Task: estimate the HSEsol result for α-SnSe [Pnma].
Answer: calculated electronic band gap 0.9 eV
When it is measured, the band gap is 0.9 eV (orthorhombic).

Task: estimate the r2SCAN0 result for Tl2Ba2CaCu2O8 (Tl-2212) [I4/mmm].
Answer: calculated electronic band gap 2.2 eV

Q: What does PBE0 give for vacancy-ordered double perovskite Cs2SnBr6 [Fm-3m]?
A: The calculated electronic band gap is 3.4 eV.

Task: estimate the SCAN result for rocksalt ytterbium arsenide.
Answer: calculated electronic band gap 0.0 eV
When it is measured, the band gap is 0 eV (a metal, no gap).

Task: estimate the PBEsol with ACBN0's U's result for orthorhombic lanthanum ferrite (r2SCAN+U relaxed structure).
Answer: calculated electronic band gap 2.4 eV

Q: What does B3LYP give for NbBr5 [P-1] (remark: it relaxed far from the starting structure)?
A: The calculated electronic band gap is 3.1 eV.
In experiments on NbBr5 (phase not stated), the band gap is 2.0 eV.

Task: estimate the r2SCANh result for TlSe-type thallium indium diselenide.
Answer: calculated electronic band gap 1.4 eV
Measurements on TlInSe2 (I4/mcm) find a band gap of 1.12 eV (thermal gap from electrical transport).

Task: estimate the r2SCAN result for Sr2CdGe2OS6 [P-421m].
Answer: calculated electronic band gap 2.9 eV
In experiments on it, the band gap is 2.95 eV (optical).

Task: estimate the HISS result for Tl4Ta2S11 [P-1] (geometry from r2SCAN plus rVV10 nonlocal correlation).
Answer: calculated electronic band gap 2.5 eV

Q: What does HSE06 give for orthorhombic silicon diselenide (geometry from r2SCAN plus rVV10 nonlocal correlation)?
A: The calculated electronic band gap is 2.6 eV.
Measurements on SiSe2 (phase not stated) find a band gap of 2.4 eV.

Task: estimate the HSE06+D3 result for vacancy-ordered double perovskite Rb2TeBr6 [Fm-3m].
Answer: calculated electronic band gap 2.4 eV
When it is measured, the optical gap is 2.0 eV (300 K, diffuse reflectance).

Task: estimate the PBEsol with ACBN0's U's result for h-terbium indate (r2SCAN-optimized structure) (remark: 4f levels left out).
Answer: calculated electronic band gap 4.3 eV